Calculations on ordered Ba2Si0.5Ge0.5O4 (space group Pmn21) (at 8 GPa) with HSE06 hybrid DFT yield a calculated direct gap Eg,dir of 6.676 eV.

Calculations on Fr2Li3I2Br3 (space group C2/m) with HSE06 hybrid DFT yield a calculated direct gap Eg,dir of 4.992 eV.

Calculations on Al4NAs2Sb (space group I-42m) (at 0.5 GPa) with HSE06 hybrid DFT yield a calculated direct gap Eg,dir of 1.702 eV.

Calculations on IGZO (space group R3m) (biaxial ε∥ = -3%, (11-20) plane) with HSE06 hybrid DFT yield a calculated direct gap Eg,dir of 3.057 eV. As measured, unstrained InGaZnO4 (R-3m) has a band gap of 3.5 eV (single crystal).

With r2SCAN meta-GGA, we obtain for ordered AuAlS1.5Se0.5 (space group C2) a calculated direct gap Eg,dir of 2.643 eV.

Calculations on orthorhombic vanadium pentoxide (space group Pmmn) (biaxial ε∥ = +1.5%, (100) plane) with HSE06 hybrid DFT yield a calculated direct gap Eg,dir of 3.769 eV. Measurements on unstrained V2O5 (Pmmn) find a smallest direct gap of 2.3 eV (powder, diffuse reflectance).

Calculations on CaPbSe2 (space group R-3m) with WC yield a calculated direct gap Eg,dir of 1.252 eV.

With GAM, we obtain for ordered MgS0.5Te0.5 (space group P3m1) (at 4 GPa) a calculated direct gap Eg,dir of 1.721 eV.

With HSE06 hybrid DFT, we obtain for ZrPtSn (space group F-43m) (-1.5% uniaxial deformation along [001]) a calculated direct gap Eg,dir of 2.114 eV, an E(ε) − E(0) of 2.697 meV atom⁻¹ and a uniaxial tensile stress (negative in compression) of -2.653 GPa.

With HSE06 hybrid DFT, we obtain for Ba2Ag2S2Se (space group C2/m) a calculated direct gap Eg,dir of 2.036 eV.

With rev-vdW-DF2, we obtain for SnPtS4 (space group P-3m1) a calculated direct gap Eg,dir of 1.304 eV.

With HSE06 hybrid DFT, we obtain for ordered Mg0.8Hg0.2O (space group I4/m) a calculated direct gap Eg,dir of 3.639 eV, a modulus of rigidity (Hill average) of 84.65 GPa, a VRH Young's modulus of 215.0 GPa, an elastic stiffness coefficient c11 of 237.3 GPa, an elastic stiffness coefficient c12 of 94.94 GPa and an elastic stiffness coefficient c13 of 122.3 GPa.

With HSE06 hybrid DFT, we obtain for Ba2MgF6 (space group I4/mmm) a calculated direct gap Eg,dir of 9.022 eV.

With HSE06 hybrid DFT, we obtain for LiC2O2 (space group C2/m) (biaxial ε∥ = -1%, (010) plane) a calculated direct gap Eg,dir of 4.088 eV, an E(ε) − E(0) of 0.692 meV atom⁻¹ and an average in-plane stress (σxx + σyy)/2 (tensile > 0) of -1.001 GPa.

With HSE06 hybrid DFT, we obtain for Ca6SnS8 (space group Fm-3m) a calculated direct gap Eg,dir of 2.221 eV.

Calculations on AlB2N3 (space group P3m1) (at 2.5 GPa) with r2SCAN meta-GGA yield a calculated direct gap Eg,dir of 4.875 eV.